{"formula": "alpha-GeTe", "sg": "R3m", "case": "-2.4% biaxial strain in the (0001) plane", "xc": "MACE-MPA-0 (machine-learned potential)", "atomic volume [Å^3/atom]": 28.2, "experiment": "unstrained GeTe (Fm-3m): volume = 27.27 Å³/atom (diffraction)"}
{"formula": "orthorhombic ordered Hf₀.₅Ti₀.₅Si₂", "sg": "Amm2", "xc": "LDA (VWN)", "density of electronic states g(E) within roughly 0.2 eV on either side of the Fermi level [states/eV per atom]": 0.240}
{"formula": "rhombohedral Cu₅Ge₂", "sg": "R-3m", "xc": "PBE", "atomic volume [Å^3/atom]": 14.1}
{"formula": "trigonal AlLuO₃", "sg": "P-3m1", "xc": "MACE-MPA-0 (machine-learned potential)", "E_f [eV per atom]": -3.11}
{"formula": "wurtzite BP", "xc": "GW (G0W0 from LDA)", "calculated E_gap [eV]": 1.81, "experiment": "BP (F-43m): band gap = 2.0 eV (300 K)"}
{"formula": "M-type LuTaO₄", "xc": "PBEsol", "remark": "doubtful: it includes the strain energy of another functional's geometry", "total energy with respect to the Pc structure [meV per atom]": -31.80}
{"formula": "orthorhombic ordered W₀.₅Mo₀.₅", "sg": "Cmme", "xc": "PBEsol", "density of electronic states g(E) within roughly 0.2 eV on either side of the Fermi level [states/eV per atom]": 0.554, "avg. Fermi velocity vF [10⁵ m/s]": 7.214}
{"formula": "CoPtCu", "sg": "I4mm", "case": "on the lattice of CoNiCu", "xc": "PBE", "Drude plasma energy ħω_p along the c axis [eV]": 5.834, "mean ρ0 × λ over crystal directions [10⁻¹⁶ Ω m²]": 6.861, "basal-plane ρλ [10⁻¹⁶ Ω m²]": 6.164, "c-axis resistivity–mean free path product [10⁻¹⁶ Ω m²]": 8.867}